Calculated properties

At the PBE+D3(BJ) level, VBr2 (space group P-3m1) (remark: not the ground state) shows a bulk modulus of 25 GPa. As measured, it has a bulk modulus of 23.9 GPa.
According to PET-OMat-S (machine-learned potential), B2 AuMg (+2.4% uniaxial strain along [001]) has an average volume per atom of 18.1 Å3/atom. In the lab, unstrained AuMg (Pm-3m) shows a volume of 17.48 Å³/atom (diffraction).
According to PET-OMat-S (machine-learned potential), YbZn2Sb2 (space group P-3m1) (remark: doubtful: it relaxed to a cell whose proportions differ from the given one's by over 8%) has a formation energy per atom of -0.34 eV per atom.
According to PBE+D3, 6H-cadmium iodide (space group P3m1) has a formation energy per atom of -0.95 eV per atom. Measurements on CdI2 (hexagonal) find a formation enthalpy of -203.3 kJ/mol (298 K).
According to SevenNet-0 (machine-learned potential), CoNi2Si6 (cobalt nickel silicide) (space group Immm) (+1.5% biaxial strain in the (001) plane) has an E_strain of 2.208 meV atom⁻¹ and a mean biaxial stress (tension positive) of 1.826 GPa.
According to DFT-PBE, the Ni-Cu compound NiCu (space group Pm-3m) (remark: doubtful) has a near-Fermi-level density of states (DOS, window half-width ≈ 0.2 eV) of 1.314 states/eV per atom.
According to PET-OMAD-S (machine-learned potential), InGaN2 (indium gallium nitride) (space group R3m) (remark: without LO-TO splitting) has a highest optical phonon frequency at Γ of 642 cm^-1.
At the PET-OMat-S (machine-learned potential) level, fluorite-type PtSn2 (space group Fm-3m) (-0.8% biaxial strain in the (001) plane) (remark: without LO-TO splitting) shows a highest optical phonon frequency at Γ of 134 cm^-1.
According to Stillinger-Weber (force field), Cd6S3Se2Te (space group Cm) (-1% uniaxial strain along [001]) has an E_strain of 0.663 meV atom⁻¹ and an axial stress under uniaxial loading (tensile positive) of -0.784 GPa.
According to DFT-PBE, Bi2MnFeO6 (bismuth manganese iron oxide) (space group P4/mmm) (at 8 GPa) has a near-Fermi-level density of states (DOS, window half-width ≈ 0.2 eV) of 0.354 states/eV per atom, a DOS spin polarization near E_F of -42.99 % and a largest local spin magnetic moment μ_spin of 3.123 Bohr magnetons.
At the DFT (LDA) level, In2Al3As5 (indium aluminum arsenide) (space group R3m) shows an average volume per atom of 24.3 Å3/atom.
At the DFT-PBE level, the Ti-Mo-Al compound TiMoAl2 (space group P4/mmm) shows a bulk resistivity × MFP, c direction of 10.13 10⁻¹⁶ Ω m².
At the DFT (LDA) level, K6BiAs (potassium bismuth arsenide) (space group P4/mmm) shows a bulk modulus of 18 GPa.
According to DFT-r2SCAN, antiperovskite Ti3AlC (at 4 GPa) has a near-Fermi-level density of states (DOS, window half-width ≈ 0.2 eV) of 0.527 states/eV per atom.
According to DFT (LDA), the W-Mo compound WMo2 (space group P-3m1) has a near-Fermi-level density of states (DOS, window half-width ≈ 0.2 eV) of 0.560 states/eV per atom and a mean Fermi speed of 7.817 10⁵ m/s.
At the DFT-r2SCAN level, Pb3Hf2O7 (lead hafnium oxide) (space group I4/mmm) shows an orientationally averaged effective hole mass (harmonic average) of 0.566 m₀.